Simulation summary

B20 MnSi was studied in AM05, where its D(E) averaged from about 0.2 eV below to about 0.2 eV above EF equals 0.735 states/eV per atom, its spin polarization around the Fermi energy equals -31.70 % and its maximum site-projected spin moment equals 0.932 μ_B. When it is measured, the ordered moment is 0.4 μB (cubic B20, for Mn, 0 K).

Ga2Al4AsSb5 in Pmm2 was studied in r2SCAN, where its longitudinal sound velocity vl (polycrystalline) equals 4.776 km s⁻¹, its transverse wave speed cT in a polycrystalline solid equals 2.764 km s⁻¹ and its Debye temperature (elastic) equals 300.0 K.

Within AM05, RbScTe2 in R-3m is found to have an electron effective mass m* of 0.62 m_e.

FePd3Au in Cmcm was studied in PBEsol, where its V/N equals 14.6 Å³ per atom.